Within r2SCAN, TiRuO<sub>4</sub> [Cmmm] is found to have a formation energy from the elements of -2.20 eV per atom. Os2Ir3 [R-3m] was studied in r2SCAN, where its 58.4 nm reflectivity calculated with time-dependent DFT equals 36.0 %, its 30.4 nm reflectivity calculated with time-dependent DFT equals 2.37 %, its absorption length at 58.4 nm (TDDFT) equals 3.4 nm and its absorption length at 30.4 nm (TDDFT) equals 15.8 nm. HfGeO<sub>4</sub> [I4<sub>1</sub>/a] was studied in r2SCAN, where its shear modulus G equals 104 GPa and its tensile modulus equals 272 GPa. Within r²SCAN+U, NaCuO<sub>2</sub> [Pmmn] is found to have a cell volume per atom of 11.2 Å^3/atom. Experimentally, NaCuO2 (C2/m) has a volume of 11.45 Å³/atom (diffraction). BaSrSn [Pnma] was studied in r2SCAN, where its crystallographic density D<sub>x</sub> equals 4.58 g/cm³, its formation energy ΔE<sub>cp</sub> relative to the most competing phases equals -23 meV atom⁻¹ and its cohesive energy (E<sub>coh</sub>) equals 3.16 eV per atom. Within r²SCAN+rVV10, ordered Mg<sub>0.5</sub>Hg<sub>0.25</sub>Zn<sub>0.25</sub>Se [I-42m] is found to have a shear modulus G of 18 GPa and a tensile modulus of 49 GPa. Li<sub>3</sub>BC<sub>2</sub> [Cm] was studied in r2SCAN, where its reflectivity difference ΔR between polarisations at λ = 633 nm equals 81 points. LiZnInAsP [Pmm2] was studied in DD-r²SCANH with spin-orbit coupling, where its theoretical band-gap energy equals 1.20 eV.